Computed values

Q: What does DFT-LDA give for Rb2CuBr7 (I4/mmm)?
A: The computed E_gap is 0.33 eV.

Task: estimate the DFT-LDA result for ordered Sn0.875Si0.125 (P-4m2, #115).
Answer: computed E_gap 0.00 eV

Q: What does vdW-DF3-opt1 give for TaRu2Al5 (I4/mmm) (at 6 GPa)?
A: The computed E_gap is 0.00 eV.

Q: What does HSE06 hybrid DFT give for AgLi2AsTe4 (I-42m, #121)?
A: The computed E_gap is 0.89 eV.

Task: estimate the HSE06+D3 result for hafnium dichloride (HfCl2) (Fmm2, #42).
Answer: computed E_gap 1.41 eV

Q: What does HSE06 hybrid DFT give for Sr2CoGe (R3m) (+1% uniaxial strain along [0001])?
A: The computed E_gap is 0.00 eV.

Q: What does DD-r2SCANH give for ordered Cs0.5Rb0.5O (C2221, #20) (C2 atomic arrangement with 75% mixed pairs)?
A: The computed E_gap is 4.84 eV.

Q: What does HISS give for Ni3AgSn2Sb (Cm, #8) (ε_biax = -3% in the (100) plane)?
A: The computed E_gap is 0.00 eV.

Q: What does HSE06 hybrid DFT give for CaNbVO6 (P-1) (P-1 order with 33% unlike pairs)?
A: The computed E_gap is 4.42 eV.

Q: What does r2SCAN meta-GGA give for HfVMo2N4 (P3m1, #156) (ε_biax = +1% in the (0001) plane)?
A: The computed E_gap is 0.00 eV.

Q: What does r2SCANh give for LiUO3 (R-3c, #167)?
A: The computed E_gap is 2.63 eV.

Q: What does DFT (PBEsol) give for SrCaV2O7 (C2, #5)?
A: The computed E_gap is 3.28 eV.

Task: estimate the SG4 result for Sn2TiTe2Se4 (C2/m, #12) (ε_biax = -2% in the (001) plane).
Answer: computed E_gap 0.00 eV

Task: estimate the r2SCAN0 result for C6H18Cr2N12 (R-3, #148) (uniaxial [1-100] strain of -0.8%).
Answer: computed E_gap 6.06 eV

Task: estimate the r2SCAN+D3(BJ) result for β-tellurium dioxide (Pbca, #61) (ε_biax = -1.5% in the (001) plane).
Answer: computed E_gap 2.52 eV
When unstrained TeO2 (Pbca) is measured, the optical gap is 3.7 eV (optical absorption).

Task: estimate the r2SCAN meta-GGA result for Sc6S2OSe6 (Imm2, #44) (ε_biax = -2.4% in the (001) plane).
Answer: computed E_gap 2.58 eV